DFT results

PET-MAD-S 1.6 (machine-learned potential) predicts that NbTaCN (P3m1, trigonal) (P = 7.5 GPa) has a volume of 10.6 Å³ per atom.
MACE-MPA-0 (machine-learned potential) predicts that cesium neodymium titanium oxide (CsNdTi2O6) (P4/mmm, tetragonal) has a volume of 12.7 Å³ per atom.
PBEsol predicts that SnGe2SiO8 (P2/m) has a volume of 9.7 Å³ per atom.
EAM (force field) predicts that L10 FeNi (biaxial ε_∥ = -0.5%, (001) plane) has a volume of 10.3 Å³ per atom. As measured, unstrained FeNi (P4/mmm) has a volume of 11.49 Å³/atom (diffraction).
PBEsol predicts that Ag3In3SnSb (Pmm2) (-1.2% uniaxial strain along [010]) has a volume of 22.9 Å³ per atom.
GFN1-xTB (tight binding) gives indium aluminum phosphide (InAl3P4) (Pm, monoclinic) a volume of 22.7 Å³ per atom.
SevenNet-l3i5 (machine-learned potential) gives NaMgNdHg intermetallic (F-43m, cubic) (remark: not the ground state) a volume of 27.1 Å³ per atom.
PBEsol gives Ag4SrAsSb (R3m, rhombohedral) a volume of 21.3 Å³ per atom.
revPBE predicts that KLaRuO4 (I4mm) (+4.5% biaxial strain in the (001) plane) has a volume of 15.0 Å³ per atom.
CHGNet 0.3.0+D3(BJ) (machine-learned potential) predicts that Zr2GeSiO8 (P3, trigonal) (ε_[11-20] = +0.75%, uniaxial) has a volume of 24.2 Å³ per atom.
rev-vdW-DF2 predicts that MoW3SSe7 (P3m1, trigonal) (biaxial ε_∥ = +2%, (0001) plane) has a volume of 20.9 Å³ per atom.
PBE predicts that In2PAs (P3m1) has a volume of 28.0 Å³ per atom.
PBEsol predicts that dolomite-type CdMgC2O6 (R-3) has a volume of 10.3 Å³ per atom. Experimentally, it has a volume of 10.30 Å³/atom (diffraction).
LDA predicts that orthorhombic NiGe (Pnma) has a volume of 12.8 Å³ per atom. When NiGe (Pnma) is measured, the volume is 13.40 Å³/atom (diffraction).
r2SCAN predicts that In3P2As (P3m1, trigonal) (biaxial ε_∥ = -1%, (0001) plane) has a volume of 26.2 Å³ per atom.
PET-OMat-S (machine-learned potential) gives hafnium zirconium carbide (HfZr3C4) (Pm-3m, cubic) a volume of 12.9 Å³ per atom.
PBEsol gives molybdenum zirconium sulfide (MoZrS4) (Cmmm, orthorhombic) (P = 2 GPa) a volume of 19.9 Å³ per atom.
WC predicts that cubic perovskite PbCsF3 (biaxial ε_∥ = +2%, (001) plane) has a volume of 23.4 Å³ per atom. Measurements on unstrained PbCsF3 (Pm-3m) find a volume of 21.77 Å³/atom (diffraction).
revPBE gives bcc W a volume of 16.3 Å³ per atom. Experimentally, W (Im-3m) has a volume of 15.85 Å³/atom (298 K, diffraction).
PET-OMat-S (machine-learned potential) gives tungsten molybdenum silicide (W2MoSi6) (C222, orthorhombic) (biaxial ε_∥ = -1.2%, (010) plane) a volume of 13.4 Å³ per atom.
rVV10 gives WTaSSe3 (P3m1, trigonal) (biaxial ε_∥ = -1.2%, (11-20) plane) a volume of 20.9 Å³ per atom.
EAM (force field) gives FeCoNi intermetallic (Imm2, orthorhombic) a volume of 11.2 Å³ per atom.
MACE-MPA-0+D3(BJ) (machine-learned potential) predicts that silver lanthanum tantalum oxide (AgLaTa2O7) (P4/mmm, tetragonal) has a volume of 14.9 Å³ per atom.
SevenNet-l3i5 (machine-learned potential) predicts that Cd4SSeTe2 (P3m1, trigonal) (P3m1 ordering, 30% unlike pairs) has a volume of 32.1 Å³ per atom.